DFT results

Ba2PbTi3O9 [P4/mmm, #123] was studied in B3LYP, where its computed band gap equals 3.5 eV. Within LDA (VWN), cubic GeS [Fm-3m, #225] is found to have a computed band gap of 0.0 eV. Experiment gives GeS (orthorhombic, Pnma) a band gap of 1.8 eV. Within DFT (r2SCAN), Sr2HfSnO6 [P4/mmm, #123] is found to have a computed band gap of 4.4 eV. KYAg8 [C2/m, #12] (-4.5% biaxial strain in the (001) plane) was studied in DFT-PBE, where its computed band gap equals 0.0 eV. Al3GaN4 [Pm-3m, #221] (at 9 GPa) was studied in HSE06@PBE, where its computed band gap equals 3.5 eV. In experiments on Al0.75Ga0.25N (alloy, wurtzite, P63mc), the band gap is 5.25 eV (film, 300 K, deep-UV photoluminescence). In2GaAlO6 [P-6m2] was studied in DFT-PBEsol, where its computed band gap equals 1.8 eV. Ag5PS4Cl2 [Amm2] (+3% uniaxial strain along [001], other dimensions held) was studied in PBE+D3, where its computed band gap equals 1.4 eV. Experimentally, unstrained Ag5PS4Cl2 (Amm2) has a band gap of 2.71 eV (powder, UV-vis-NIR diffuse reflectance). GeSc4Te7 [P-3m1, #164] was studied in PBE0, where its computed band gap equals 1.8 eV.